Task: estimate the r2SCAN, of the electrons alone result for ScSeBr [Pmmn].
Answer: birefringence 0.555 and refractive index 2.387

Q: What does rev-vdW-DF2 give for AlNaCs$_{2}$P$_{2}$ [Ibam]?
A: The density is 3.66 g/cm³ and the energy above competing phases is -64 meV/atom.

Q: What does r2SCAN+rVV10 give for Ba$_{2}$GeSe$_{4}$ [P2$_{1}$/m]?
A: The formation energy is -1.60 eV per atom.

Task: estimate the r2SCAN meta-GGA result for ilmenite FeTiO3 [R-3].
Answer: formation energy -2.54 eV per atom
Experimentally, it has a formation enthalpy of -1231.9 kJ/mol (ilmenite, 298 K, internally consistent dataset, optimised value).

Q: What does DFT (PBEsol) give for copper diselenide [R$\bar{3}$m]?
A: The density is 6.11 g/cm³ and the states at Fermi level is 0.47 per eV per atom.

Q: What does HSE06 hybrid DFT give for CuNaSe [P6$_{3}$/mmc]?
A: The volume is 20.3 Å³ per atom.
Measurements on CuNaSe (P4/nmm) find a volume of 19.11 Å³/atom (diffraction).

Task: estimate the HSE06+D3 result for rhombohedral molybdenum(IV) sulfide (remark: without LO-TO splitting).
Answer: highest zone-center phonon frequency 500 cm⁻¹
Measurements on MoS2 (P63/mmc) find a highest zone-centre phonon of 470 cm⁻¹ (300 K, infrared reflectivity).

Task: estimate the r2SCAN meta-GGA result for LiPd2Pb [Fm-3m].
Answer: formation energy -0.43 eV per atom